Task: estimate the r2SCAN+rVV10 result for Ir substituting for Si in Si (Ia-3) (1 in 64) (remark: doubtful).
Answer: substitution energy E$_{sub}$ -0.19 eV

Task: estimate the DFT (PBEsol) result for LaRh (P2$_{1}$/m, monoclinic).
Answer: θ$_{D}$ from the mean sound velocity 178.8 K

Q: What does hybrid DFT (HSE06) give for HfTiNi$_{2}$(11-20) surface (R-3m, rhombohedral) (8.3 Å film)?
A: The density of electronic states g(E) within roughly 0.2 eV on either side of the Fermi level is 0.464 states/eV per atom.

Q: What does PET-MAD-S 1.6 (machine-learned potential) give for TaMo$_{2}$N$_{3}$ (P-31m, trigonal) (remark: without LO-TO splitting)?
A: The highest optical phonon frequency at Γ is 530 1/cm.

Task: estimate the DFT (r2SCAN) result for a neutral rhodium vacancy (V$_{Rh}$) in HfRh$_{2}$Zn (P4/mmm, tetragonal) (32-atom cell).
Answer: mean outward relaxation of the nearest neighbours around the defect -0.018 Å and largest displacement of a host atom 0.056 Å

Task: estimate the LDA (VWN) result for IrNiGe$_{2}$(110) surface (Pmc2$_{1}$, orthorhombic) (9.1 Å film).
Answer: density of electronic states g(E) within roughly 0.2 eV on either side of the Fermi level 0.486 states/eV per atom

Q: What does HISS give for Y2Co2In (P4/mbm) (remark: doubtful: it relaxed to a cell whose proportions differ from the given one's by over 8%)?
A: The mean atomic volume is 21.9 A^3/atom.

Task: estimate the HSEsol result for a sheet of WMo3Se4Te4 (Cm) (2 layers) (remark: doubtful).
Answer: CBM depth below vacuum 4.65 eV

Task: estimate the DFT (r2SCAN) result for YbAl$_{2}$Ge$_{2}$ (P-3m1, trigonal).
Answer: unit-cell edge length a 4.178 Å and unit cell dimension c 6.878 Å
In experiments on it, a = 4.179, c = 7.069 Å (293 K, diffraction).

Q: What does MS-B86bl give for WAs$_{2}$(010) surface (Cmc2$_{1}$, orthorhombic) (17.6 Å film) (remark: doubtful: it includes the strain energy of another functional's geometry)?
A: The surface formation energy is 1.04 J m-2.

Q: What does DD-RSH-CAM+SOC give for sulfur-site carbon (C$_{S}$) (site 2 of 3) in HfS$_{3}$ (P2$_{1}$/m, monoclinic) (1 in 24)?
A: The calculated max. energy gap near E$_{F}$ is 1.959 eV and the calculated electronic gap between occupied and empty levels is 1.959 eV.
In the lab, undoped HfS3 (ZrSe3 type, P21/m) shows an optical gap of 2.8 eV (optical absorption).

Task: estimate the HSE06+D3(BJ) result for a 2D sheet of VCl$_{3}$ (C2/m, monoclinic) (2 layers) (remark: doubtful).
Answer: CBM depth below vacuum 5.23 eV

Task: estimate the DFT-LDA result for selenium-site tin (Sn$_{Se}$) in wurtzite ZnSe (P6$_{3}$mc, hexagonal) (1 in 18).
Answer: calculated electronic gap between occupied and empty levels 0.000 eV

Q: What does PBEsol+DMFT give for TaWMo2 (P4/mmm)?
A: The largest screened d-shell local moment in the paramagnetic phase is 0.076 Bohr magnetons, the maximum instantaneous local moment of a d shell is 1.722 Bohr magnetons and the mass enhancement factor is 1.059.

Task: estimate the MS-PBEl result for C14 Laves phase TaV$_{2}$.
Answer: density of electronic states g(E) within roughly 0.4 eV on either side of the Fermi level 0.990 states/eV per atom

Q: What does DFT (PBEsol) give for Sn$_{7}$GeSi$_{6}$ (R3m, rhombohedral) (remark: doubtful: it relaxed to a cell whose proportions differ from the given one's by over 8%)?
A: The density of electronic states g(E) within roughly 0.4 eV on either side of the Fermi level is 0.183 states/eV per atom.